Crystal; Space group; System; Method; Remark; Result; lab value
MnTe₂; -; (001)-oriented slab, thickness: approx. 8 Å; LDA; -; work function 5.17 eV; -
orthorhombic MoSi₂C₃(010) surface; No. 44; film thickness 14.5 Å; GGA-PBE; -; work function 5.21 eV; -
tetragonal Be₂CaGe₂(100) surface; No. 129; film thickness 4.0 Å; PBEsol+D3; -; density of states within about 0.2 eV of the Fermi level 0.492 states/eV per atom; -
cubic ordered PbTe₀.₂₅S₀.₇₅; No. 221; -; r²SCAN; -; volume 28.8 Å³/atom; -
LuInO3; C2/m; (100) surface, 11.7 Å film; PBE+D4; -; calculated band gap 1.93 eV; -
PtCuAl4; R-3m; Sn substituting for Al (10-fold site), 1 in 16; LAK; -; density of states within about 0.4 eV of the Fermi level 0.317 states/eV per atom; -
orthorhombic PbSi₂Ge₃(010) surface; No. 44; film thickness 12.2 Å; AM05; -; work function 4.57 eV; -
monoclinic ordered GaSe₀.₅S₀.₅; No. 8; 2D sheet, 1-layer; PBE0@PBE; -; electron affinity 3.12 eV; -
tetragonal Pd₆CoMn; No. 123; -; GGA-PBEsol; -; net moment 0.94 μB/atom; -
rhombohedral AlGaO₃(112̄0) surface; No. 161; film thickness 4.9 Å; PBE+D3(BJ); -; electron affinity 4.77 eV; -
B2 RuAl; Pm-3m; (110) surface, 4.2 Å film; GGA-PBEsol; doubtful: it includes the strain energy of another functional's geometry; surface energy 2.67 J/m2; -
rock-salt CsCl(001) surface; -; film thickness 13.8 Å; HSE06; -; ionization energy 6.66 eV; CsCl (Pm-3m): ionisation energy = 7.71 eV (photoelectric threshold)
rhombohedral ordered GeS₁.₅Se₀.₅; No. 166; -; GGA-PBE; -; energy of formation -0.26 eV/atom; -
monoclinic ordered Mg₀.₈₇₅Zn₀.₁₂₅O; No. 12; neutral interstitial O, 32 atoms per supercell, pure elements as reference; GGA-PBE; -; defect formation energy 2.47 eV; -
spinel Co₃S₄; -; substitutional Al impurity at the Co site (4-fold site), 16.7% Al doping; LDA; -; "density of states within about 0.4 eV of the Fermi level 0.648 states/eV per atom; spin polarisation near the Fermi level -10.86 %; net spin moment of the cell 0.923 μB; largest spin moment on one atom 0.523 μB"; -
tetragonal CoTiZrSi₂; No. 119; -; revPBE; -; "density of states within about 0.2 eV of the Fermi level 0.869 states/eV per atom; spin polarisation near the Fermi level 39.68 %; largest spin moment on one atom 0.709 μB"; -
Nb₂CAs MAX phase; No. 194; neutral Nb-site vacancy, 32 atoms per supercell, pure elements as reference; GGA-PBEsol; -; defect formation energy 3.47 eV; -
hexagonal NbP; No. 187; -; GGA-PBEsol; -; calculated band gap 0.00 eV; NbP (I41md): band gap = 0 eV (a metal, no gap)
monoclinic NbSrO₃; No. 12; substitutional P impurity at the O site (4-fold site), 1/18 substitution; GGA-PBEsol; doubtful: it includes the strain energy of another functional's geometry; substitution energy 5.66 eV; -
Sr2CuO3; Immm; (010) surface, 4.0 Å film; GGA-PBE; -; work function 3.48 eV; -
tetragonal NiCoHfSi₂(100) surface; No. 119; film thickness 3.7 Å; GGA-PBE; -; surface energy 2.25 J/m2; -
monoclinic VTaO₅; No. 10; -; GGA-PBE; doubtful: it includes the strain energy of another functional's geometry; energy of formation -2.53 eV/atom; -
HfPtS2Se2; Pm; sheet, 1 layer; r2SCAN+D3(BJ); doubtful; electron affinity 5.20 eV; -
chalcopyrite InAgSe₂(110) surface; -; film thickness 4.3 Å; rev-vdW-DF2; -; electron affinity 4.24 eV; -
B1 CsI; -; substitutional Se impurity at the I site, 1/16 substitution; GGA-PBEsol; -; "net spin moment of the cell 1 μB; largest spin moment on one atom 0.344 μB"; -
orthorhombic PbCsBr₃(010) surface; -; film thickness 4.5 Å; LDA; doubtful: it includes the strain energy of another functional's geometry; surface energy 0.26 J/m2; -
BaMoP2O8; C2/m; -; GGA-PBEsol; -; mean distance from P to its 4 nearest neighbours 1.546 Å; -
NaLiTa2O6; R3; -; GGA-PBE; -; energy of formation -2.73 eV/atom; -
Na2TaNbO6; R3; -; GGA-PBE; -; mean electron mass 0.73 m_e; -
tetragonal SnPbSr₄Ba₂O₂; No. 115; -; SevenNet-0+D3(BJ) (machine-learned potential); -; volume 29.2 Å³/atom; -
Si6C5Ge; Cm; neutral Cu interstitial, 24-atom cell, from the pure elements; GGA-PBEsol; doubtful: it includes the strain energy of another functional's geometry; defect formation energy 3.07 eV; -
palmierite-type Nb₂Ba₃O₈; -; -; LDA; doubtful: it includes the strain energy of another functional's geometry; energy of formation -3.20 eV/atom; -